Calculated properties

crystal  space group  case  functional  result
TaGeSb  P4/nmm  H_i center  revTPSS  change in total magnetization of the cell upon insertion of one H atom 0.00 μ_B
Fe2Co3Ge  P63/mmc  -  a learned potential, on a structure that the potential relaxed and DFT didn't  MLIP-relaxed volume (no DFT relaxation) 12.00 A^3/atom; MLIP formation energy (MLIP-relaxed structure, no DFT relaxation) 0.003 eV/atom; MLIP energy above competing phases (MLIP-relaxed structure, no DFT relaxation) 180 meV/atom
WOsIr2  Cmcm  -  r²SCAN  crystal density 21.85 g/cm3; energy above the convex hull of competing phases -12 meV/atom; cohesive energy per atom 7.91 eV/atom; D(EF) 0.40 per eV per atom
ScGeSe3  P-31m  -  a fit to the RPA's screening (on r2SCAN's bands)  screening wavenumber 1.22 Å⁻¹
TiTaO4  P21  -  SCAN  crystal density 7.84 g/cm3
Sr4NiPd3B4N4  Pccm  -  r²SCAN  volume 14.4 A^3/atom
RaNiO3  P63/mmc  -  r2SCAN+U  average surface energy of the equilibrium crystal shape 0.87 J/m²; dominant facet family's share of the equilibrium crystal shape (ECS) area 68 %; flatness of the Wulff polyhedron 1; elongation of the Wulff polyhedron 2.53; degree of sphericity of the equilibrium crystal habit 0.84; 5 nm particle formation energy -1.707 eV/atom
In2GaAl14Sb17  Cm  -  HSE06 with spin-orbit coupling  computed band gap 1.19 eV
chalcopyrite ZnGeP2(101)  I-42d  -  r²SCAN  surface energy per unit area 0.94 J/m²
Li2Mo3F20  P-3  -  r2SCAN+U+rVV10  ΔEf -2.62 eV/atom
HfSnO4  Pnc2  H_i center  the study of a defect in DD-RSH-CAM (with r2SCAN+rVV10's lattice and size correction)  depth of the hydrogen interstitial donor level below the conduction band edge, from DD-RSH-CAM 0.45 eV; acceptor charge transition level (CTL) of the defect above EV in DD-RSH-CAM 5.70 eV; min(ET − EV, EC − ET) for the deepest defect level in DD-RSH-CAM 0.45 eV; DD-RSH-CAM formation energy of H_i⁺ at the VBM referenced to H2 gas -3.39 eV
Mn3(PO4)2  P21/c  (100) surface  r²SCAN  surface energy per unit area 0.52 J/m²
Ta5B2C4  P63/mmc  -  r²SCAN  ΔEf -0.69 eV/atom
Rb2NaNbF6  P21/c  -  r²SCAN  crystal density 4.11 g/cm3; energy above the convex hull of competing phases 20 meV/atom; cohesive energy per atom 4.48 eV/atom
pyrochlore Tl2Rh2O7  -  -  r²SCAN  crystal density 9.22 g/cm3; energy above the convex hull of competing phases -15 meV/atom; cohesive energy per atom 4.06 eV/atom; D(EF) 0.27 per eV per atom
Ti2W2AlC3  P63/mmc  pH: 0  a Pourbaix diagram (r2SCAN, with tabulated energies of ions and oxides)  Pourbaix decomposition energy at pH 0 and 0 V 1.58 eV/atom; mole fraction of constituent elements other than O and H leached or evolved as gas at 0 V, pH 0 75 %; Pilling–Bedworth ratio for the O-containing solids formed at pH 0 and 0 V 1.1